Simulation summary

r²SCAN+D4 run on Ca3AlAsO3 in P6_3/mmc, No. 194 finished: cell volume per atom = 19.4 Å^3/atom
DFT-HSE06 run on NaS in P-6m2, No. 187 finished: cell volume per atom = 22.8 Å^3/atom; vs observed: NaS (R-3m): volume = 26.23 Å³/atom (diffraction)
PBEsol+D3(BJ) run on Cs2SiAs2 in Ibam, No. 72 finished: cell volume per atom = 32.7 Å^3/atom; vs observed: volume = 35.06 Å³/atom (diffraction)
AM05 run on Sb4AlNAs4 in I-4, No. 82 finished: cell volume per atom = 23.8 Å^3/atom
DFT-r2SCAN run on Ga7P2N2Sb3 in R3m, No. 160 finished: cell volume per atom = 21.0 Å^3/atom
DFT-PBEsol run on pyroxene-type BiGaO3, -0.75% (010) biaxial strain finished: cell volume per atom = 13.7 Å^3/atom
DFT (LDA) run on In4NP3 in Amm2 finished: cell volume per atom = 22.2 Å^3/atom
PET-OMAD-S (machine-learned potential) run on chalcopyrite CuGaSe2, pressure: 2 GPa finished: cell volume per atom = 20.9 Å^3/atom; vs observed: CuGaSe2 (I-42d) at ambient pressure: volume = 21.76 Å³/atom (293 K, diffraction)
PET-OMAD-S (machine-learned potential) run on ordered Sc0.75Ga0.25N in Pmmn, No. 59 finished: cell volume per atom = 10.7 Å^3/atom
r²SCAN+rVV10 run on CaIr2BP in I4mm, No. 107 finished: cell volume per atom = 15.0 Å^3/atom
r²SCAN+D3(BJ) run on trigonal Se in P3121 finished: cell volume per atom = 27.0 Å^3/atom; vs observed: volume = 26.10 Å³/atom (diffraction)
DFT (LDA) run on SrAu4ZnIn in I-4m2, No. 119 finished: cell volume per atom = 18.9 Å^3/atom
DFT-r2SCAN run on Lu2TaNbO8 in P2, No. 3 finished: cell volume per atom = 11.8 Å^3/atom
DFT-HSE06 run on InGa2AlP4 in I-42m, No. 121 finished: cell volume per atom = 21.6 Å^3/atom
MS1 run on K2NaRhH6 in P-3m1, No. 164 finished: cell volume per atom = 16.8 Å^3/atom
DFT-r2SCAN run on Pb5ZnSe6 in C2/m, No. 12 finished: cell volume per atom = 27.8 Å^3/atom